Computed values

compound  symmetry  method  volume per atom [Å3/atom]  experiment
tetragonal BaMg2P2  I4/mmm  DFT (r2SCAN)  24.1  -
rhombohedral TiTa2C2  R-3m  r2SCAN+rVV10  12.3  -
hexagonal K2TlBi  P6_3/mmc  DFT-PBE  41.7  -
Ba3ClF5  Amm2  DFT-PBE  20.0  -
tetragonal NaAgSnSe2  P4/nmm  HSEsol  23.4  -
Ni2(BO3)(CO3)  P-1  DFT (r2SCAN)  8.6  -
tetragonal AlSbO4  P-42_1m  DFT (r2SCAN)  10.2  -
Ho2Al7  C2/m  DFT-PBE  19.4  -
monoclinic Ca2FeSbO6  P2_1/m  r2SCAN+U  11.7  -
monoclinic Ag2Ni2TiO5  Pm  r2SCAN+U  11.8  -
tetragonal LiThMnSi2  P4_2/mmc  DFT (r2SCAN)  17.9  -
cubic VZn  Pm-3m  DFT-PBE  14.1  -
cubic Ba2RuH6  Fm-3m  hybrid DFT (HSE06)  14.3  -
cubic VCo6Be16  Fd-3m  DFT (r2SCAN)  9.1  -
trigonal YBiI6  P312  r2SCAN+D4  43.9  -
VF3  Fd-3m  DFT (r2SCAN)  17.3  VF3 (R-3c): volume 12.95 Å³/atom (diffraction)